Simulation summary

According to DFT (r2SCAN), HfSiO4 (I41/amd) has a heat of formation of -3.45 eV atom⁻¹. In experiments on HfSiO4 (I41/amd), the formation enthalpy is -2050 kJ/mol (powder, 298 K, drop solution calorimetry). According to DFT (r2SCAN), β-WLa₂O₆ has a heat of formation of -3.27 eV atom⁻¹. In the lab, WLa2O6 (phase not stated) shows a formation enthalpy of -2807 kJ/mol, or -3.233 eV/atom. According to r2SCAN+rVV10, tetragonal ZnNaAs (P4/nmm) has a heat of formation of -0.53 eV atom⁻¹. According to r2SCAN+D4, monoclinic MoBrCl₃ (C2/m) has a chain–chain binding energy E_bind of 139 meV/Å and a single-chain energy per unit length above the bulk ground state of 165 meV/Å. According to r2SCAN+U, monoclinic Mo₄O₁₁ (Pc) has a largest atom-resolved magnetic moment of 1.27 Bohr magnetons, a magnetic polarization J of 0.03 T and an energy by which FM order is favored over the best competing order of -48 meV per magnetic atom. At the DFT (r2SCAN) level, monoclinic RuInO₄ (P2/c) shows a magnetic moment of 0.00 μB per atom. According to r2SCAN+rVV10, orthorhombic SnAu₂SrS₄ (I222) has a modulus of rigidity of 9 GPa and a Young's modulus of 24 GPa. At the r2SCAN+rVV10 level, tetragonal IrZr₄ (310) (I4/m) shows a work function of 4.16 eV. According to DFT (r2SCAN), cubic InNbHf₂ (100) (Fm-3m) has a surface formation energy of 1.98 J m-2. According to r2SCAN+rVV10, trigonal SnK₂As₂S₆ (P-3) has a bulk elastic modulus of 35 GPa. At the HSE06 with spin-orbit coupling level, cubic ordered GaSb₀.₁₂₅As₀.₈₇₅ (F-43m) shows a computed band-gap energy of 0.84 eV. According to r2SCAN+rVV10, monoclinic K₂TeS₄ (C2/m) has a heat of formation of -0.75 eV atom⁻¹. At the DFT (r2SCAN) level, trigonal MnCdS₂ (11-20) (P3m1) shows a surface formation energy of 0.48 J m-2. At the DFT (r2SCAN) level, the (111) surface of ScWTc2 (Fm-3m) shows a surface formation energy of 2.75 J m-2. At the DFT (r2SCAN) level, rhombohedral Ga₃ScS₆ (R3) shows a bulk elastic modulus of 89 GPa. According to DFT (r2SCAN), tetragonal RhNiAs (P4/nmm) has a heat of formation of -0.27 eV atom⁻¹.